ilmenite-type magnesium metagermanate / DFT-PBEsol / C33 288.0 GPa / C44 84.34 GPa / Poisson's ratio (Hill) 0.263 / v_L (polycrystal) 7.907 km s⁻¹ / v_t (polycrystal) 4.481 km s⁻¹ / elastic Debye temperature θ_D 693.5 K; vs expt.: longitudinal speed of sound 7.97 km/s (ilmenite structure, polycrystal), transverse speed of sound 4.21 km/s (ilmenite structure, polycrystal)
FePtNi6 (space group P4/mmm) / WC / net magnetization 0.9 Bohr magnetons per atom
CsMoH3 (space group Pm-3m) / DFT-PBEsol (remark: doubtful) / density of states N(E) averaged over approximately E_F ± 0.2 eV 0.380 states/eV per atom / spin polarisation near the Fermi level -26.78 %
sodium manganese(III) oxide (space group P-1), biaxial ε_∥ = -1%, (001) plane / DFT-PBEsol / net magnetization 0.0 Bohr magnetons per atom
Zn2SeTe (space group P3m1), biaxial ε_∥ = -0.75%, (11-20) plane / PET-OMat-S (machine-learned potential) / E(ε) − E(0) 0.827 meV per atom / average in-plane normal stress (+ tensile, − compressive) -0.668 GPa
molybdic oxide, freestanding sheet, strained +1.2% along both in-plane axes / HSE06@PBE / IP 9.7 eV
LaCuSTe (space group P2_1/c), biaxial ε_∥ = +0.75%, (010) plane / DFT-r2SCAN / longest La bond length in the first coordination shell 3.669 Å / lattice strain Δd/d_0 of the (010) planes -0.496 %
PbMgS2 (space group P3m1) / DFT-PBEsol / theoretical smallest direct gap 1.548 eV
CaZn3Te4 (space group Amm2) / MACE-MPA-0 (machine-learned potential) / ΔE_f -0.6 eV per atom
TaCu (space group C2/m), biaxial ε_∥ = -1%, (010) plane / optB88-vdW / density of states N(E) averaged over approximately E_F ± 0.2 eV 0.686 states/eV per atom / E(ε) − E(0) 2.029 meV per atom / average in-plane normal stress (+ tensile, − compressive) -2.129 GPa
Cd3SSeTe (space group Cc) / PET-OMat-S (machine-learned potential) / K_0 44 GPa
K2PdC2 (space group P-3m1), (10-10) in-plane biaxial strain of -2.25%, no out-of-plane cell relaxation / DFT-PBEsol (remark: without LO-TO splitting) / top zone-centre optical mode 1902 1/cm; vs expt.: unstrained K2PdC2 (P-3m1): highest zone-centre phonon 1850 cm⁻¹ (powder, Raman)
CsRbHfI6 (space group F-43m) / DFT-PBEsol / average volume per atom 42 Å³ per atom
RhCoIr2 (space group C2/m) / DFT-PBEsol (remark: not the ground state) / density of states N(E) averaged over approximately E_F ± 0.2 eV 1.138 states/eV per atom / Fermi-surface average of v_F 3.970 10⁵ m/s / spin polarisation near the Fermi level -8.14 % / largest single-site spin moment (m_max) 1.530 μB
Ga5Al3Se8 (space group P3m1) / PBE+D3(BJ) / min. optical phonon freq. at Γ (imag. as negative) 13.43 1/cm
CuCo2AlO4 (space group C2/m), +1% biaxial strain in the (001) plane / DFT-PBE / average volume per atom 10 Å³ per atom
zinc-blende AlAs (space group F-43m), -1% biaxial strain in the (001) plane / WC / min. optical phonon freq. at Γ (imag. as negative) 357.1 1/cm
Al2PAs (space group R3m), +0.5% strain applied along the [0001] axis / DFT (LDA) / average volume per atom 21 Å³ per atom
SnSSe (space group P2/m), +3% strain applied along the [001] axis / PBE+D3(BJ) / min. optical phonon freq. at Γ (imag. as negative) 63.54 1/cm
Sn3Se4S2, freestanding sheet, uniaxial strain ε_yy = -1%, y in-plane and ⊥ shortest lattice vector / DFT-PBE / IP 6.2 eV
Al4HfZrC5 (space group R3m), at 1.5 GPa / DFT (LDA) / average volume per atom 12 Å³ per atom
Sc3AlGaN5 (space group Imm2), biaxial ε_∥ = +1.5%, (010) plane / DFT-PBE / min. optical phonon freq. at Γ (imag. as negative) 99.27 1/cm
LiCa2LaTi4O12 (space group I4/mmm), at 4 GPa / B3LYP / theoretical bandgap energy 3.8 eV
clinoenstatite (MgSiO3) (space group P21/c), +3.6% uniaxial strain along [100] / PET-OMat-S (machine-learned potential) / E(ε) − E(0) 7.717 meV per atom / axial stress under uniaxial loading (tensile positive) 6.517 GPa